First-principles data

When triclinic ZnCd$_{5}$S$_{4}$Te$_{2}$ (P1) is calculated with DFT (PBEsol), the G$_{H}$ is 17.82 GPa, the E$_{VRH}$ is 48.25 GPa, the highest zone-center phonon frequency of the computed cell is 289.1 cm^-1, the mixing energy relative to Zn$_{3}$S$_{2}$Te and Cd$_{3}$S$_{2}$Te in the Imm2 structure is 6.741 meV/atom, the Poisson's ratio (Voigt–Reuss–Hill average) is 0.354 and the aggregate compressional wave velocity V$_{P}$ is 3.858 km s⁻¹.
In the lab, KMgF3 (Pm-3m) shows a volume of 12.67 Å³/atom (diffraction). When cubic perovskite potassium magnesium trifluoride is calculated with HSE06 hybrid DFT, the average volume per atom is 12.8 Å³ per atom.